With BEEF-vdW, we obtain for Cl on the S site (site 2 of 2) in trigonal GaIn5Se4S2 [P3m1] (1-in-6 replacement) (remark: doubtful) a total magnetic moment per cell of 0.374 μ_B and a highest spin magnetic moment among all atomic sites of 0.027 μ_B.
With GW (G0W0 from r²SCAN), we obtain for ZnCd3Ge4N8 [P1] a computed energy gap of 2.37 eV.
With HISS, we obtain for Cs2PdSe2 [Pbam] a computed energy gap of 2.40 eV.
Calculations on monoclinic In8Au2Ir2CaSr3 [Cm] with GGA-PBEsol yield an E_f of -0.50 eV/atom.
With r²SCAN, we obtain for the (110) surface of AuCu2Zn [Pmm2] (10.8 Å film) a density of electronic states g(E) within roughly 0.2 eV on either side of the Fermi level of 0.330 states/eV per atom.
Calculations on monoclinic TiCl3 (titanium(III) chloride) [C2/c] with r²SCAN yield a net magnetization of 0.25 μB per atom.
Calculations on the (110) facet of tetragonal CuAgScY [P4mm] (4.8 Å thin film) with vdW-DF-cx yield a WF of 2.65 eV.
Calculations on tetragonal NbScAs [P4/nmm] with r²SCAN yield a density of electronic states g(E) within roughly 0.4 eV on either side of the Fermi level of 0.598 states/eV per atom.
With r²SCAN+SOC, we obtain for TaIr2Cu [I4/mmm] (remark: doubtful: it includes the strain energy of another functional's geometry) an E_f of -0.49 eV/atom.
With r²SCAN, we obtain for Y on the Lu site in cubic RuLuNaH6 [F-43m] (1-in-4 replacement) a computed max. energy gap near EF of 2.971 eV and a computed E_gap (HOMO-LUMO) of 2.971 eV.
With GGA-PBEsol, we obtain for Cr on the vanadium site in monoclinic VP2O7 [P21] (1-in-4 replacement) a density of electronic states g(E) within roughly 0.4 eV on either side of the Fermi level of 0.308 states/eV per atom, a degree of spin polarisation around EF of 96.15 %, a total magnetic moment per cell of 5 μ_B and a highest spin magnetic moment among all atomic sites of 2.283 μ_B.
Calculations on the (101) facet of tetragonal Mo4WSi3 [I4/mcm] (8.7 Å thin film) with r²SCAN+SOC (remark: doubtful: it includes the strain energy of another functional's geometry) yield a surface energy of 2.43 J m⁻².
With GGA-PBEsol, we obtain for Tl on the Pb site in tetragonal NbFePb2O6 [I4/mmm] (1-in-6 replacement) (remark: not the ground state; doubtful) a total magnetic moment per cell of 12.76 μ_B.
With r²SCAN, we obtain for monoclinic Ga4Au3AgZr2Mg4 [Pm] an average nearest-neighbor distance around Au (CN = 11) of 2.898 Å and an average nearest-neighbor distance around Ag (CN = 11) of 2.901 Å.
With GGA-PBEsol, we obtain for a neutral F interstitial defect in trigonal Ba2H3I [P-3m1] (24 atoms per supercell) a total magnetic moment per cell of 1 μ_B and a highest spin magnetic moment among all atomic sites of 0.529 μ_B.
Calculations on the (001) facet of orthorhombic BeCsF3 [P212121] (6.5 Å thin film) with GGA-PBEsol yield a computed energy gap of 6.37 eV.
Calculations on the (100) facet of monoclinic NiCuO2 [C2/m] (12.1 Å thin film) with r²SCAN (remark: doubtful) yield a net magnetization of 0.25 μB per atom.
Calculations on the (010) facet of monoclinic CuNiZr2 [P21/m] (4.1 Å thin film) with r²SCAN yield a WF of 3.91 eV.
With r²SCAN, we obtain for the (11-20) surface of K3Na3Bi2 [P3m1] (11.3 Å film) an electron affinity of 2.55 eV.
With HSE, we obtain for the (100) facet of tetragonal PdRhFe [P4/nmm] (6.7 Å thin film) a computed energy gap of 0.00 eV.
Experimentally, Ti8O15 (P-1) has a = 5.526 Å (X-ray diffraction, on the paper's own axes). Calculations on triclinic Ti8O15 [P-1] with r²SCAN yield a lattice constant a of 5.532 Å, a b of 7.121 Å and a c lattice constant of 13.38 Å.
Calculations on the (10-11) facet of trigonal TiCr2Ag2Se6 [P-31m] (8.3 Å thin film) with r²SCAN yield a net magnetization of 0.55 μB per atom.
Calculations on triclinic Cu6Ir [P-1] with r²SCAN yield a density of electronic states g(E) within roughly 0.4 eV on either side of the Fermi level of 0.482 states/eV per atom.
Calculations on the (110) facet of tetragonal Al3Rh2Nb [P4/mmm] (10.4 Å thin film) with MS-PBEl yield a computed energy gap of 0.00 eV.